Calculated properties

With SevenNet-l3i5 (machine-learned potential), we obtain for Pd4S (P-421c) (remark: without LO-TO splitting) a highest Γ-point phonon frequency of 258 cm⁻¹.

With DFT-PBEsol, we obtain for C1 Ta2 (P-31m) an atomic volume of 14 Å3/atom. When C1 Ta2 (P-3m1) is measured, the volume is 13.77 Å³/atom (293 K, diffraction).

With DFT-HSE06, we obtain for Ba1 Cd2 Pt1 Si1 (I4mm) an atomic volume of 24 Å3/atom.

With AM05+SOC, we obtain for Ti2Ni3 (C2/m) (on the lattice of Ti2Pt3) a density of states within about 0.2 eV of the Fermi energy of 1.171 states/eV per atom.

Calculations on O1 Sc2 Y2 (P4/mmm) with DFT-HSE06 (remark: doubtful: it includes the strain energy of another functional's geometry) yield an E_form of -1.2 eV/atom.

Calculations on MoS3 (Imma) (+1% biaxial strain in the (001) plane) with GFN1-xTB (tight binding) yield a calculated band-gap energy of 0.0 eV.

With HSE06+D3(BJ), we obtain for In2Se5S (P1) an atomic volume of 26 Å3/atom.

With DFT-HSE06, we obtain for Mo1 Se8 W3 (P-6m2) (cell parameters taken from W3MoS8) a calculated direct band gap of 2.075 eV.

With r2SCAN+D3(BJ), we obtain for berndtite (SnS2) (P-3m1) (-0.8% strain applied along the [11-20] axis) a mean transverse normal strain of 0.222 %.

With DFT-r2SCAN, we obtain for Sn4ZnTe5 (I4) a density of states within about 0.2 eV of the Fermi energy of 0.113 states/eV per atom, an elastic stiffness c11 of 49.77 GPa, an elastic stiffness c12 of 68.50 GPa, an elastic stiffness c13 of 1.80 GPa, an elastic stiffness c33 of 57.71 GPa and an elastic stiffness c44 of -38.76 GPa.

With HISS, we obtain for As3 Hg1 Mg1 P1 Pb2 (P1) an atomic volume of 28 Å3/atom.

Calculations on Sn6Si3Ge (R3m) (-0.5% uniaxial strain along [11-20]) with DFT-PBEsol yield a frequency of the lowest Γ-point optical mode (negative values denote imaginary frequencies) of 29.15 cm⁻¹.